Calculated properties

MACE-MPA-0+D3(BJ) (machine-learned potential) run on beta-GaS (P63/mmc), +2% biaxial strain in the (0001) plane finished: lowest optical phonon frequency at Γ (imaginary shown as negative) = 24.80 cm⁻¹
RPBE+SOC run on GeSb2Se4, two-dimensional (2D) nanosheet (remark: doubtful) finished: work function Φ = 4.84 eV
DFT (PBE) run on MgCaSrBaGe2O8 (P3m1, trigonal) finished: calculated minimum direct energy gap = 3.620 eV
r2SCAN+rVV10 run on niobium platinum selenide (NbPtSe4) (P2/m, monoclinic) (remark: doubtful: it includes the strain energy of another functional's geometry) finished: formation enthalpy = -0.55 eV atom⁻¹
r2SCAN+D3(BJ) run on scandium indium nitride (Sc2InN3) (P-3m1, trigonal), -1% uniaxial strain along [0001] finished: electron effective mass m* = 0.55 m₀
MACE-MPA-0 (machine-learned potential) run on titanium silicide (TiSi) (Cmmm, orthorhombic), +0.5% biaxial strain in the (010) plane finished: lowest optical phonon frequency at Γ (imaginary shown as negative) = 153.4 cm⁻¹
DFT (LDA) run on WTaS2Se2 (P3m1, trigonal) (remark: doubtful: it includes the strain energy of another functional's geometry) finished: formation enthalpy = -0.91 eV atom⁻¹
DFT (r2SCAN) run on palladium niobium selenide (Pd3Nb2Se8) (Pbam, orthorhombic), +1% biaxial strain in the (001) plane finished: directional harmonic mean hole mass ⟨1/mh*⟩⁻¹ = 0.765 m₀, strain energy = 0.426 meV/atom, mean in-plane normal stress in the tension-positive convention = 0.423 GPa
DFT (PBE) run on 2H-SiC, +1.5% biaxial strain in the (0001) plane (remark: without LO-TO splitting) finished: highest Γ-point phonon frequency = 803 cm⁻¹ [observed: unstrained SiC (3C (zinc blende), F-43m): highest zone-centre phonon 797.5 cm⁻¹ (292 K, FTIR reflectance)]
DFT (r2SCAN) run on strontium hafnium titanium oxide (Sr2HfTiO6) (Amm2, orthorhombic) finished: electron effective mass m* = 2.69 m₀
DFT (LDA) run on VZnO2S (P4/mmm, tetragonal) finished: DOS within ~0.2 eV of EF = 0.455 states/eV per atom, largest on-site spin moment = 0.298 Bohr magnetons
PBE+D3 run on barium calcium fluoride (BaCaF4) (R-3m, rhombohedral), +1.5% biaxial strain in the (11-20) plane finished: electron effective mass m* = 0.51 m₀
DFT (LDA) run on InGaAlSb3 (Cm), started as Cm (form 1) finished: average volume per atom = 29.9 Å³ per atom
PBE+D3(BJ) run on Au2BrF (I4_1md, tetragonal) finished: formation enthalpy = -0.33 eV atom⁻¹
LAK run on V5HfCN5 (P3m1, trigonal) finished: DOS within ~0.4 eV of EF = 0.650 states/eV per atom
DFT (PBE) run on cubic ZrO2 finished: formation enthalpy = -3.39 eV atom⁻¹ [observed: ZrO2 (phase not stated): formation enthalpy -1100.8 kJ/mol (298 K)]
revPBE run on rubidium sodium copper bromide (RbNaCuBr4) (I-4m2, tetragonal) (remark: doubtful: it includes the strain energy of another functional's geometry) finished: formation enthalpy = -0.96 eV atom⁻¹
Stillinger-Weber (force field) run on tungsten molybdenum selenide (WMoSe4), two-dimensional (2D) nanosheet, +1.2% biaxial strain in its plane finished: strain energy = 3.946 meV/atom, average in-plane stress σ2D (+ tensile, − compressive) = 1.649 N/m
SevenNet-0+D3(BJ) (machine-learned potential) run on YAlO3 (P3m1) finished: elastic constant C11 = 193.6 GPa, elastic constant C12 = 151.7 GPa, elastic constant C13 = 50.22 GPa, elastic constant C33 = 66.21 GPa, elastic constant C44 = 54.59 GPa
DFT (PBEsol) run on Al5As4Sb (Cm, monoclinic) (remark: doubtful) finished: electron effective mass m* = 0.32 m₀
DFT (PBE) run on neodymium gadolinium vanadium oxide (NdGdV2O6) (P4/mmm, tetragonal) finished: average volume per atom = 11.4 Å³ per atom
PET-OMat-S (machine-learned potential) run on LiCo3C (Pm-3m) (remark: without LO-TO splitting) finished: highest Γ-point phonon frequency = 645 cm⁻¹
EAM (force field) run on FePtNi6 (P4/mmm), +2.4% shear strain between [110] and [001] finished: strain energy = 2.338 meV/atom, shearing stress = 2.786 GPa
LDA (VWN) run on Sr2ZnMoO6 (Fm-3m) finished: electron effective mass m* = 1.38 m₀